Simulation summary

YScAlN3 (P3m1, #156), +2.4% uniaxial deformation along [1-100], cell otherwise fixed by LDA → frequency of the lowest Γ-point optical mode (negative values denote imaginary frequencies) 142.3 cm⁻¹
4H-SiC, initial space group P63mc by PET-OMat-S (machine-learned potential) → energy difference ΔE with respect to the P3m1 phase 0.71 meV/atom
SrCaHf2O6 (P4/mmm) by GGA-PBE (remark: doubtful) → harmonic mean of the directional hole effective masses 1.209 m_0
AgCrO2 (P2/m, #10) by GGA-PBEsol → atomic volume 11.5 Å³ per atom [experiment: AgCrO2 (R-3m): volume 11.90 Å³/atom (diffraction)]